First-principles data

the N5 Sc3 Y2(100) surface in C2/m, #12 (9.5 Å film) was studied in DFT (PBEsol), where its valence band maximum below the vacuum level equals 3.10 eV.
the Na4 S1 Se1(101) surface in P4/mmm, #123 (3.8 Å film) was studied in LAK, where its valence band maximum below the vacuum level equals 4.20 eV.
Within WC, the Al3 As2 Sb1(11-20) surface in P3m1, #156 (4.2 Å film) is found to have a valence band maximum below the vacuum level of 5.36 eV.
the Si3 Sn1(100) surface in C2/m, #12 (9.9 Å film, hydrogen-capped) was studied in r2SCAN meta-GGA, where its valence band maximum below the vacuum level equals 4.82 eV.
The (11-20) surface of Mg2SSe in P3m1 (4.1 Å film) was studied in DFT (PBE), where its valence band maximum below the vacuum level equals 6.47 eV.
the aragonite-type PbCO3(001) surface (8.6 Å film) was studied in DFT (PBE), where its valence band maximum below the vacuum level equals 5.91 eV.
Neutral Va_Se (6-fold site) in a sheet of Sb2 Se2 Te1 (under -1.5% of biaxial strain in its plane, 35-atom cell) was studied in HSE06@PBE (remark: doubtful), where its valence band maximum below the vacuum level equals 5.07 eV.
Within PBE+D3, the (11-20) surface of HgCdSeTe in R3m (6.8 Å film) is found to have a valence band maximum below the vacuum level of 5.22 eV.
the chalcopyrite CuAlS2(110) surface (9.4 Å film) was studied in SCAN, where its valence band maximum below the vacuum level equals 5.70 eV.
Within DFT (PBEsol), the Ge1 Si4 Sn1(010) surface in Imm2, #44 (4.0 Å film, hydrogen-capped) is found to have a valence band maximum below the vacuum level of 4.74 eV.
Within DFT (PBEsol), the In1 N3 Sc2(10-10) surface in P-3m1, #164 (11.2 Å film) is found to have a valence band maximum below the vacuum level of 3.74 eV.
Experimentally, the (110) surface of AlSb (F-43m) has an ionisation energy of 5.22 eV ((110) face). Within RPBE, the (110) surface of AlSb in F-43m (4.4 Å film) is found to have a valence band maximum below the vacuum level of 5.08 eV.